| crystal | space group | system | method | remark | result | experiment |
|---|---|---|---|---|---|---|
| monoclinic AgO8TmW2 | P2/c, no. 13 | (111) facet | r2SCAN meta-GGA | perhaps lowered by a distortion | surface energy 0.6 J/m² | - |
| monoclinic Gd4N2Se3 | C2/m, no. 12 | - | r2SCAN meta-GGA | - | bulk modulus 69 GPa | - |
| AgZnGaTe3 | Cm | - | the study of doping limits (r²SCAN+rVV10, against HSE06's band edges) | - | n-type doping limit below the conduction-band bottom 0.436 eV; p-type doping limit above the valence-band top -0.18 eV | - |
| rhombohedral Ca4NiO6 | R-3c, no. 167 | (05-54) facet, no spin | r2SCAN meta-GGA | - | surface energy 1.4 J/m² | - |
| tetragonal S4SeZn5 | I-4, no. 82 | neutral zinc monovacancy (V(Zn)) | r2SCAN meta-GGA | - | change of the net moment by a vacancy 1.26 μB | - |
| Th3Ru | Cmcm | - | r2SCAN meta-GGA | - | shear modulus 35 GPa; Young's modulus 91 GPa | - |
| monoclinic lithium stannate | C2/c, no. 15 | - | HSE06 hybrid DFT | - | net moment 0.0 μB per atom | - |
| ZrPdAl2 | Cmcm | (170) surface | r2SCAN meta-GGA | - | work function 4.2 eV | - |
| rhombohedral CuHf6N4 | R-3m, no. 166 | (0001) facet | r2SCAN meta-GGA | - | surface energy 2.0 J/m² | - |
| Cu2CdSiS4 | Pmn21 | - | HSE06 hybrid DFT | - | energy of the cheapest swap of two unlike atoms 0.40 eV | - |
| monoclinic CdCu2S2SnTe2 | C2, no. 5 | - | r²SCAN+rVV10 | - | shear modulus 22 GPa; Young's modulus 60 GPa | - |
| tetragonal KO6SrTa2 | P4/mmm, no. 123 | - | a learned potential, on slabs that it relaxed and DFT didn't | - | mean surface energy of the equilibrium shape, from slabs that a learned potential relaxed and DFT didn't 1.459 J/m²; share of the equilibrium shape on its main form of face, from slabs that a learned potential relaxed and DFT didn't 38 %; flatness of the equilibrium shape, from slabs that a learned potential relaxed and DFT didn't 1; elongation of the equilibrium shape, from slabs that a learned potential relaxed and DFT didn't 1.06; sphericity of the equilibrium shape, from slabs that a learned potential relaxed and DFT didn't 0.93 | - |
| monoclinic Cd2Cs2STe2 | C2/m, no. 12 | - | r²SCAN+rVV10 | - | volume 37 Å³ per atom | - |
| tetragonal InZn2Zr | P4/mmm, no. 123 | (221) facet | r2SCAN meta-GGA | - | work function 4.1 eV | - |
| tetragonal Be2P4SiSn | I-4, no. 82 | interstitial hydrogen atom (H(i)) | r²SCAN, against HSE06's band edges | - | defect's donor level, below the conduction-band bottom 0.44 eV; defect's deepest level, from the nearer band edge 0.44 eV; defect's acceptor level, above the valence-band top 1.20 eV; formation energy of interstitial H⁺ at the valence-band top 0.92 eV | - |
| tetragonal AuTa2 | P4_2/mnm, no. 136 | (301) facet | r2SCAN meta-GGA | - | surface energy 2.4 J/m² | - |
| monoclinic La4O8Sn | C2/m, no. 12 | - | r²SCAN+U+rVV10 | - | energy of formation -3.3 eV per atom | - |
| CeZrSb | I4/mmm | - | r2SCAN meta-GGA | - | volume 28 Å³ per atom | - |
| C54 titanium disilicide | - | (001) facet | r2SCAN meta-GGA | - | adsorption energy of whole CH4 in r2SCAN -0.21 eV | - |
| AgMg2InS4 | Cm | - | a fit to the RPA's screening (on r²SCAN's bands) | - | inverse range of the screening 1.21 Å⁻¹ | - |
| cubic O7SiV2 | Pa-3, no. 205 | - | r2SCAN meta-GGA | - | shear modulus 52 GPa; Young's modulus 124 GPa | - |
| Bi2GeS4 | R-3m | (0001) surface | r²SCAN+rVV10 | - | semilocal electron affinity 5.12 eV; semilocal ionisation energy 5.95 eV | - |
| Cs2ZrCl6 | Fm-3m | - | r²SCAN+rVV10 | - | bulk modulus 16 GPa | - |
| triclinic AuCa35N12Te18 | P1, no. 1 | - | r²SCAN+rVV10 | - | volume 25 Å³ per atom | - |
| Cu2Ga2SeS3 | C2 | - | HSE06+D3 | - | volume 19 Å³ per atom | - |
| 1T-chromium ditelluride | - | - | r²SCAN+rVV10 | the magnetic order is undecided | largest atomic moment 2.96 μB; magnetisation 0.38 T; size of the spin polarisation at Fermi level 29 %; lead of parallel spins over the best other order 2 meV per magnetic atom | saturation moment per atom = 0.5667 μB |
| orthorhombic PtSb2Sr3 | Pnma, no. 62 | - | HSE06 hybrid DFT | - | calculated least direct gap 0.40 eV; calculated band gap with spin-orbit coupling 0.39 eV | - |
| CsCl-type AlPd | - | (110) facet | the study of adsorption in the RPA (on RPBE's orbitals and structures) | - | energy of CO on one atom less that at its best other site, in the RPA -0.22 eV | - |
| rhombohedral Ag6F12Tc | R-3, no. 148 | (11-20) facet | r2SCAN meta-GGA | - | surface energy 0.3 J/m² | - |
| Ho2HgO4 | C2/m | - | HSE06 hybrid DFT | 4f levels left out | calculated band gap 3.7 eV | - |
| tetragonal Ag2Lu | I4/mmm, no. 139 | - | r2SCAN meta-GGA | - | net moment 0.0 μB per atom | - |
| triclinic CdGa8O48Se16Sr3 | P1, no. 1 | - | HSE06 hybrid DFT | - | calculated band gap 5.2 eV | - |